1. V₂CSi (space group R3̄m): DFT-PBE volume per atom 11.6 Å3/atom
2. paraelectric LiNbO₃: MACE-MPA-0 (machine-learned potential) volume per atom 11.2 Å3/atom [lab value: volume 10.29 Å³/atom (diffraction)]
3. ZnSiO₃ (space group R32), biaxially strained by -1% in the (0001) plane: MACE-MPA-0 (machine-learned potential) volume per atom 9.0 Å3/atom [lab value: unstrained ZnSiO3 (C2/c): volume 11.05 Å³/atom (diffraction)]
4. WRe₇ (space group Pmmm), +1.5% [100] uniaxial strain: DFT-PBEsol volume per atom 14.9 Å3/atom
5. Ge₅Sn (space group I4̄m2), -0.75% [001] uniaxial strain: DFT (LDA) volume per atom 24.4 Å3/atom
6. B1 RbBr: PBE+D3 volume per atom 43.1 Å3/atom [lab value: volume 40.65 Å³/atom (diffraction)]
7. YPS4 (space group I-4): DFT (LDA) volume per atom 21.1 Å3/atom [lab value: YPS4 (I41/acd): volume 22.47 Å³/atom (diffraction)]
8. CaTi2O5 (space group Pmmn), at 15 GPa: rigid-ion Morse (force field) (remark: doubtful: it relaxed to a cell whose proportions differ from the given one's by over 8%) volume per atom 10.5 Å3/atom